First-principles data

| Formula | Symmetry | experiment | Method | Remark | ΔE$_{f}$ [eV/atom] |
|---|---|---|---|---|---|
| LaCoNiAs2 | P4/nmm | - | DFT (r2SCAN) | - | -0.87 |
| InGaAlN$_{3}$ | P3m1 | - | WC | doubtful: it includes the strain energy of another functional's geometry | -0.61 |
| Cu$_{2}$NiSn | R3m | Cu2NiSn (alloy, Fm-3m): formation enthalpy -56.39 kJ/mol (298 K, tin solution drop calorimetry) | DFT (r2SCAN) | - | 0.04 |
| Ti$_{3}$Ir | Immm | - | r2SCAN+D3(BJ)-ATM | - | -0.62 |
| V$_{2}$MoSe$_{4}$Te$_{2}$ | P3m1 | - | DFT (r2SCAN) | doubtful: it includes the strain energy of another functional's geometry | -0.64 |
| TaPd3Si5 | Imm2 | - | DFT (r2SCAN) | - | -0.12 |
| W2MoGa2 | P4/mbm | - | DFT (r2SCAN) | - | 0.25 |
| Ni$_{2}$CuSn | P4/mmm | - | DFT (r2SCAN) | - | -0.08 |
| Fe$_{6}$C$_{3}$N$_{2}$ | R-3m | - | DFT (r2SCAN) | doubtful: a missing or small moment may come from starting with too little spin, or none | 0.42 |
| Mo$_{2}$ZrSe$_{5}$Te | P3m1 | - | r2SCAN+rVV10 | - | -0.73 |
| Fe$_{3}$Co$_{4}$Ni$_{5}$ | P4/mmm | - | LAK | doubtful: it includes the strain energy of another functional's geometry | -0.04 |
| dicobalt arsenide (Co$_{2}$As) | I4/mmm | Co2As (phase not stated): formation enthalpy -13.5 kcal/mol (298 K) | SevenNet-l3i5 (machine-learned potential) | - | -0.07 |